Simulation summary

We ran PBE on Pt2GeSi (Pmc21) (-2% biaxial strain in the (001) plane) and found that its average volume per atom is 15.9 Å³ per atom.
We ran GFN1-xTB (tight binding) on body-centered cubic ruthenium and found that its average volume per atom is 15.2 Å³ per atom. In the lab, Ru (P63/mmc) shows a volume of 13.57 Å³/atom (diffraction).
We ran PBE on potassium iodide (P63/mmc) and found that its average volume per atom is 46.5 Å³ per atom. Experimentally, KI (Fm-3m) has a volume of 44.09 Å³/atom (diffraction).
We ran r2SCAN on GaAlSb2 (R3m) and found that its average volume per atom is 29.2 Å³ per atom.